Crystal & Symmetry & Case & Theory & Remark & Result & lab value \\
\hline
cubic InPdSb & F$\bar{4}$3m & - & r2SCAN+rVV10 & - & formation energy -0.40 eV/atom & - \\
monoclinic OsNd$_{2}$Si$_{2}$ & C2/m & - & r2SCAN+rVV10 & - & formation energy -0.75 eV/atom & - \\
tetragonal Rh$_{2}$LaP$_{2}$ & P4/nmm & - & DFT-r2SCAN & - & volume 17.0 Å³/atom & - \\
tetragonal CoMnPrSi$_{2}$ & I$\bar{4}$m2 & - & DFT-r2SCAN & 4f levels left out & calculated band gap 0.00 eV & - \\
rhombohedral Pb$_{2}$TeSe & R$\bar{3}$m & - & DFT-r2SCAN & - & net magnetic moment 0.00 μB/atom & - \\
monoclinic Ta$_{2}$Ti$_{3}$C$_{4}$ & C2/m & - & DFT-r2SCAN & - & formation energy -0.89 eV/atom & - \\
ZrFe5Si3 & P21/m & - & DFT-r2SCAN & - & bulk modulus 163 GPa & - \\
cubic KPF$_{6}$ & Fm$\bar{3}$m & - & DFT-r2SCAN & - & density 1.99 g/cm³; energy above competing phases 32 meV/atom; cohesive energy 4.18 eV/atom & KPF6 (phase not stated): density 2.55 g/cm³ (298 K) \\
orthorhombic InScTe$_{3}$ & Cmc2$_{1}$ & - & DFT-r2SCAN & - & density 5.24 g/cm³; energy above competing phases 16 meV/atom; cohesive energy 3.58 eV/atom & - \\
K3I2Br & P-3m1 & - & DFT-r2SCAN & - & volume 41.6 Å³/atom & - \\
alpha-TeO$_{2}$ & P4$_{1}$2$_{1}$2 & - & the RPA on formation and cohesion (on r2SCAN's orbitals) & - & formation energy by the RPA -1.09 eV per atom; cohesive energy by the RPA 3.46 eV per atom & formation enthalpy -77.3 kcal/mol (298 K), cohesive energy 3.57 eV per atom (heats of formation) \\
orthorhombic CoHf$_{3}$N & Cmcm & - & DFT-r2SCAN & the magnetic order is undecided & net magnetic moment 0.14 μB/atom & - \\
Bi12GeO20 & I23 & - & DD-RSH-CAM with spin-orbit coupling & - & calculated band gap 3.94 eV & band gap 3.25 eV (optical) \\
monoclinic Y$_{6}$As$_{5}$Te & C2/m & - & DFT-r2SCAN & - & bulk modulus 79 GPa & - \\
tetragonal Ga$_{2}$Co$_{5}$Mn & I4/mmm & (100)-oriented surface & DFT-r2SCAN & - & surface energy 1.89 J/m2 & - \\
orthorhombic Ga$_{2}$Fe$_{3}$Mn$_{3}$ & Pmmm & - & DFT-r2SCAN & - & volume 13.1 Å³/atom & - \\